Ru4GeSi3 (R3); DFT-PBEsol; calculated direct gap Eg,dir: 0.289 eV
orthorhombic ordered PbS0.5Se0.5 (Amm2, no. 38); DFT-PBE; calculated direct gap Eg,dir: 0.904 eV [expt.: PbS0.5Se0.5 (alloy, Fm-3m): band gap = 0.33 eV (300 K)]
cubic scandium nitride ScN (F-43m, no. 216), at the lattice parameters of InN; hybrid DFT (HSE06); calculated direct gap Eg,dir: 3.569 eV [expt.: unstrained ScN (rock-salt, Fm-3m): smallest direct gap = 2.1 eV]
HfWO5 (I4mm); HSE06@PBE; calculated direct gap Eg,dir: 3.272 eV
monoclinic ordered Li0.25Na1.75O (C2/m, no. 12); AM05; calculated direct gap Eg,dir: 1.388 eV
yttrium selenide Y2Se3, atomically thin sheet, at the lattice parameters of Bi2Se3; HSE06@PBE; calculated direct gap Eg,dir: 3.463 eV
TlCl (Pm-3m); HSE03; calculated direct gap Eg,dir: 2.796 eV [expt.: smallest direct gap = 3.42 eV]
hexagonal scandium indium oxide ScInO3 (P63/mmc, no. 194), -3% (10-10) biaxial strain; DFT-PBE; calculated direct gap Eg,dir: 2.490 eV
m-HfO2, -1% (001) biaxial strain; HSE06@PBE; calculated direct gap Eg,dir: 5.961 eV [expt.: unstrained HfO2 (monoclinic, P21/c): smallest direct gap = 5.61 eV (powder, 300 K, diffuse reflectance)]
wurtzite AsIn (P63mc, no. 186); hybrid DFT (HSE06); calculated direct gap Eg,dir: 0.237 eV [expt.: AsIn (wurtzite, P63mc): band gap = 0.48 eV (nanostructure, 10 K, polarized photocurrent spectroscopy)]
tetragonal calcium strontium tin oxide CaSrSn2O6 (P4/mmm, no. 123); revPBE; calculated direct gap Eg,dir: 1.766 eV
tetragonal tantalum oxide Ta2O5 (I4/mmm, no. 139), at 10 GPa; HSE06@PBE; calculated direct gap Eg,dir: 3.680 eV [expt.: Ta2O5 (Amm2) at ambient pressure: band gap = 4.0 eV (powder, diffuse reflectance)]
2H-CuGaO2, +1.5% (0001) biaxial strain; HSEsol; calculated direct gap Eg,dir: 3.362 eV [expt.: unstrained CuGaO2 (Pna21): band gap = 1.47 eV (powder, diffuse reflectance absorption edge)]
PbZrO3 (Amm2); hybrid DFT (HSE06); calculated direct gap Eg,dir: 3.991 eV
monoclinic MnPS3 (C2/m, no. 12), +0.75% [010] uniaxial strain; PBE0; calculated direct gap Eg,dir: 3.737 eV [expt.: unstrained MnPS3 (monoclinic, C2/m): optical gap = 3.0 eV]
trigonal AgSbSe2 (P3m1, no. 156); DFT (r2SCAN); calculated direct gap Eg,dir: 0.656 eV